Calculated properties

crystal; space group; system; experiment; method; remark; result
SiO2; I41/amd; -; -; DFT-r2SCAN; -; energy relative to the Pa-3 structure -329.8 meV/atom
Ti2W2CoAl7; Imm2, no. 44; -; -; SevenNet-l3i5 (machine-learned potential); -; lowest optical phonon at the zone centre (negative if imaginary) 70.84 cm⁻¹
W; -; -1.5% [110] uniaxial strain; -; MACE-MPA-0 (machine-learned potential); -; "energy relative to the unstrained cell 4.513 meV/atom; uniaxial stress, positive in tension -6.046 GPa"
IrPtNi4Al6; I4mm; -; -; optB88-vdW; -; density of states within about 0.4 eV of the Fermi level 0.435 states/eV per atom
RuAg3Co2; P3m1; on the lattice of RuNi3Co2; -; rSCAN; doubtful; "density of states within about 0.2 eV of the Fermi level 0.779 states/eV per atom; spin polarisation near the Fermi level -6.30 %; largest spin moment on one atom 1.706 μB"
RuAl2; Cmcm; -; RuAl2 (orthorhombic TiSi2 type, Fddd): Debye temperature = 520 K (ceramic, from elastic constants, ultrasonic pulse echo); HISS; -; "transverse speed of sound in a polycrystal 4.008 km/s; elastic Debye temperature 558.2 K"
Zn3N2; C2/m, no. 12; -; -; DFT (LDA); -; density of states within about 0.4 eV of the Fermi level 0.034 states/eV per atom
shandite-type Co3Sn2S2; -; -1.5% (10-10) biaxial strain; unstrained Co3Sn2S2 (rhombohedral shandite, R-3m): ordered moment = 0.33 μB (single crystal, for Co, 10 K, SQUID hysteresis loop); DFT-PBEsol; -; "density of states within about 0.2 eV of the Fermi level 0.531 states/eV per atom; spin polarisation near the Fermi level 21.48 %; largest spin moment on one atom 0.334 μB; energy relative to the unstrained cell 5.287 meV/atom; mean in-plane stress, positive in tension -3.763 GPa"